Calculated properties

crystal, space group, case, method, result, expt.
BeCd4S5, "I-4, No. 82", -, r2SCAN+rVV10, ΔEf -0.85 eV/atom, -
MnZnGa, P63/mmc, -, "r2SCAN+rVV10, with independent particles", extinction coefficient k of the film at 365 nm 2.99; film refractive index at 365 nm 2.50, -
Zn2AsI, "I-42d, No. 122", -, r²SCAN, "lattice contribution to the thermal conductivity along a at 300 K (Boltzmann transport, r2SCAN functional) 0.83 W/(m K); lattice contribution to the thermal conductivity along b at 300 K (Boltzmann transport, r2SCAN meta-GGA) 0.83 W/(m K); lattice contribution to the c-axis thermal conductivity at 300 K from Boltzmann transport theory at the r2SCAN level 0.98 W/(m K); phonon MFP at 50% of cumulative κL at 300 K from the Boltzmann transport equation with r2SCAN 9.3 nm; isotope-pure κph at T = 300 K, averaged over directions (BTE, r2SCAN) 0.88 W/(m K); 4ph scattering rate Γ_4ph normalised by the total rate for heat-carrying modes at 300 K (BTE with r2SCAN force constants) 23.9 %", -
AuZn2F5, "Cmcm, No. 63", -, "r2SCAN0, of the electrons alone, at long wavelengths", optical anisotropy Δn 0.018; refraction index 1.599, -
CuInSeS, I212121, -, Boltzmann equation in r2SCAN+rVV10, ratio of coherence conductivity κc to total lattice thermal conductivity κL at 300 K (BTE with the r2SCAN functional) 1.55 %; ratio of maximum to minimum directional lattice thermal conductivity at 300 K from the Boltzmann transport equation with the r2SCAN functional 1.09; r2SCAN BTE phonon thermal conductivity κph in the direction of poorest heat conduction at 300 K 6.46 W/(m K); mean relative phonon linewidth at 300 K (dispersion-corrected r2SCAN) 2.9 %; directionally averaged lattice thermal conductivity κL at 300 K from the r2SCAN phonon BTE 6.78 W/(m K), -
GaCoFe3, "Cm, No. 8", -, r²SCAN, theoretical density 8.23 g/cm³; energy above the lowest-energy combination of other phases 57 meV per atom; cohesive energy of the solid 4.43 eV/atom; D(EF) 0.44 per eV per atom, -
(100)-oriented AlCu7 surface, "Fm-3m, No. 225", -, r²SCAN, specific surface energy 1.73 J/m², -
famatinite-type Ga3InP4, -, -, r²SCAN, atomic volume 21.5 Å^3/atom, -
SnAg2Tl2Te4, "Fmm2, No. 42", -, HSE, calculated minimum direct energy gap 1.12 eV, -
AlZn2AgS4, "I-4, No. 82", temperature: 300, r²SCAN, "largest principal value of the r2SCAN BTE lattice thermal conductivity tensor at 300 K 4.10 W/(m K); isotope-pure κph at T = 300 K, averaged over directions (BTE, r2SCAN) 3.88 W/(m K); 4ph scattering rate Γ_4ph normalised by the total rate for heat-carrying modes at 300 K (BTE with r2SCAN force constants) 18.1 %; phonon MFP at 50% of cumulative κL at 300 K from the Boltzmann transport equation with r2SCAN 136.4 nm; lattice contribution to the thermal conductivity along a at 300 K (Boltzmann transport, r2SCAN functional) 4.10 W/(m K); lattice contribution to the thermal conductivity along b at 300 K (Boltzmann transport, r2SCAN meta-GGA) 4.10 W/(m K)", -
PbTh2C, "P63/mmc, No. 194", spin-orbit: if heavy, "the Boltzmann equation for a metal (r2SCAN, scaled by Ziman's formula, with PBEsol's spin-orbit correction)", "Ziman resistivity ρe-ph at T = 77 K (r²SCAN plus SOC correction, if any) 18.62 μΩ-cm", -
NbRbO3, "P4mm, No. 99", -, HSE, calculated minimum direct energy gap 4.07 eV, -
(11-22)-oriented Pb3Zr5 surface, "P63/mcm, No. 193", -, r²SCAN, work function 3.79 eV, -
Ga27As25N2, "P1, No. 1", -, HSE, calculated E_gap 0.85 eV, -
BaPb3Te4, Cmmm, -, r2SCAN+rVV10, bulk modulus B 41 GPa, -
CdAlSbTe, R3m, -, HSE, calculated minimum direct energy gap 1.70 eV, -
NiO, Fm-3m, -, r2SCAN+U, atomic volume 9.2 Å^3/atom, volume = 9.08 Å³/atom (diffraction)
GaTc2Zr3, "P4/mmm, No. 123", -, r²SCAN, atomic volume 18.0 Å^3/atom, -
Y-123 (Cu3YBa2O7), -, -, r²SCAN, "site magnetic moment (max.) 0.40 μB; μ_0M_s 0.00 T; absolute DOS spin polarization at EF 0.00 %; lowest energy among non-FM spin configurations, referenced to FM -26 meV per magnetic atom", -
Pr2SbO2, "I4/mmm, No. 139", -, GGA-PBEsol, theoretical density 6.64 g/cm³; energy above the lowest-energy combination of other phases -31 meV per atom; D(EF) 0.16 per eV per atom, -
GeS2, P42/nmc, -, HSE06+D3, calculated minimum direct energy gap 2.51 eV; theoretical density 3.53 g/cm³; energy above the lowest-energy combination of other phases 17 meV per atom, "GeS2 (orthorhombic, Fdd2): density = 3.01 g/cm³ (298 K)"
CuTi4O2, "C2/m, No. 12", "double counting: following, bands: r2scan, kelvin: 600, wavelength: 5000", "r2SCAN+DMFT at 600 K with no U on the anions, paramagnetic, from the conductivity under 0.5 eV", "ħω_p (DMFT, σ(ω) integrated from 0 to 0.5 eV) 3.39 eV", -
InAg2BSe4, "I-4, No. 82", -, r2SCANh, ΔEf -0.36 eV/atom, -
Mn6MgO12, "Cc, No. 9", -, r²SCAN, ΔEf -2.13 eV/atom, -